Computed values

tetragonal La2CrAlO6 [No. 123] by HSE06 hybrid DFT (remark: not the ground state) => formation energy from the elements -3.22 eV per atom
monoclinic Y6Ag4AlGa [No. 12] by r2SCAN meta-GGA => cell parameter a 15.36 Å, unit cell dimension b 5.118 Å, unit-cell parameter c 8.851 Å, theoretical density 6.196 g/cm^3, mean nearest-neighbour (NN) spacing 3.090 Å, β (conventional cell) 125.1 deg
SrHfGe2O6 [F-43m], on the lattice of SrHfPb2O6 by HSE06+BSE => 589 nm refractive index with excitonic contributions included 2.658
AlPO4 [P6422] by r2SCAN meta-GGA => volume 14.2 Å³ per atom [experimental value: AlPO4 (P3121): volume = 12.89 Å³/atom (diffraction)]
trigonal SnGeSSe3 [No. 156], +0.8% biaxial strain parallel to (0001) by SevenNet-0+D3(BJ) (machine-learned potential) => volume 23.9 Å³ per atom
orthorhombic Ca2HgO3 [No. 71] by BLYP => me* 0.31 mₑ
monoclinic CsRb3Cu2Sn2 [No. 6], -0.5% biaxial strain parallel to (010) by HSE06 hybrid DFT => density of states N(E) averaged over approximately EF ± 0.2 eV 0.489 states/eV per atom
Cd3HgZnS5 [R3m] by SevenNet-0 (machine-learned potential) => formation energy from the elements -0.55 eV per atom
cubic K2CaPbI6 [No. 225], in the unit cell of K2CaPbBr6 by DFT-LDA => me* 0.34 mₑ
monoclinic La4Pt2Pd2As3P [No. 5], +2% biaxial strain parallel to (001) by MACE-MPA-0 (machine-learned potential) => strain energy Es 10.93 meV/atom, average in-plane stress (σxx + σyy)/2 (tensile > 0) 3.755 GPa
tetragonal Pb3Sc2O6 [No. 139] by r2SCAN meta-GGA => me* 0.44 mₑ
tetragonal SrCuSF [No. 129], under uniaxial strain of -3.6% in the [001] direction by DFT (PBEsol) => me* 0.32 mₑ
trirutile Ta2VO6, +2% (100) biaxial strain, out-of-plane dimension fixed by r2SCAN meta-GGA (remark: not the ground state) => mean nearest-neighbour (NN) spacing 2.017 Å, minimum first-shell distance around O 1.993 Å, longest O–neighbour distance in the first coordination sphere 2.162 Å
Sc5Pt4Si [P4/mmm] by PET-OMat-S (machine-learned potential) => formation energy from the elements -1.07 eV per atom
Mg2HfZrIr2Ga2 [P-4m2] by GAM => volume 17.4 Å³ per atom
rhombohedral TiIn2AlO6 [No. 146], +2% (0001) biaxial strain, out-of-plane dimension fixed by r2SCAN-L => density of states N(E) averaged over approximately EF ± 0.2 eV 0.450 states/eV per atom, near-EF spin polarization 93.00 %, max. atomic spin moment ms 0.747 μB
monoclinic K3Rb3H4F2 [No. 5] by DFT (PBEsol) => formation energy from the elements -1.03 eV per atom
monoclinic PbN3I [No. 11] by DFT (PBEsol) => refractive index at 193 nm 1.163, extinction coefficient κ (λ = 193 nm) 1.672, directionally averaged long-wavelength refractive index 2.597
trigonal Hf3TiP4 [No. 164] by HSE06 hybrid DFT => computed band gap 0.00 eV
rhombohedral InGaTeS [No. 160], Cm chemical order, 100% hetero-pairs by r2SCAN+D3(BJ) => total energy minus that of the Pm configuration in which 100% of pairs are unlike -21.16 meV/atom
In2B3N5 [I-4m2], at 8 GPa by TASK => computed minimum direct band gap 1.245 eV
rhombohedral V2TiZr2N5 [No. 160], under uniaxial strain of -0.75% in the [0001] direction by r2SCAN meta-GGA => volume 10.2 Å³ per atom
orthorhombic Na2FeC5N6H4O3 [No. 58], -2% biaxial strain parallel to (001) by DFT (PBEsol) => computed minimum direct band gap 2.356 eV [experimental value: unstrained Na2FeC5N6H4O3 (Pnnm): optical gap = 2.5 eV (single crystal, along c, 100 K, polarized absorption)]
tetragonal NiCu3Al [No. 107], external pressure of 5 GPa by r2SCAN meta-GGA => cell parameter a 2.914 Å, unit-cell parameter c 13.41 Å, theoretical density 8.056 g/cm^3, mean nearest-neighbour (NN) spacing 2.445 Å, minimum first-shell distance around Cu 2.435 Å, longest Cu–neighbour distance in the first coordination sphere 2.914 Å
triclinic C4H10Br2CuN10 [No. 2] by PBEsol+DMFT (remark: doubtful: the run may have ended in a false, metastable or unconverged electronic or spin state) => maximum long-time d-shell magnetic moment in the paramagnetic phase 0.582 μB, largest instantaneous d-shell magnetic moment 0.785 μB
Y2GeC [P63/mmc] by DFT (PBEsol) (remark: without LO-TO splitting) => highest Γ-point phonon frequency 502 cm⁻¹
rhombohedral MgCdZn2O4 [No. 160] by MACE-MPA-0 (machine-learned potential) => lowest ω_opt(Γ) (< 0 if imaginary) 46.30 cm⁻¹
tetragonal Ti2CrIr2NiIn2 [No. 115] by BEEF-vdW => formation energy from the elements -0.33 eV per atom
tetragonal Hf4MoGe3 [No. 140] by PET-MAD-S 1.6 (machine-learned potential) => bulk elastic modulus 142 GPa
monoclinic C6H18SSi2 [No. 15], external pressure of 4 GPa by rVV10 => me* 0.79 mₑ
rhombohedral HfCoNiSi3 [No. 160] by r2SCAN meta-GGA => formation energy from the elements -0.49 eV per atom
rhombohedral LaNa3S3 [No. 148] by r2SCANh => computed minimum direct band gap 4.247 eV, median optical transition energy 7.004 eV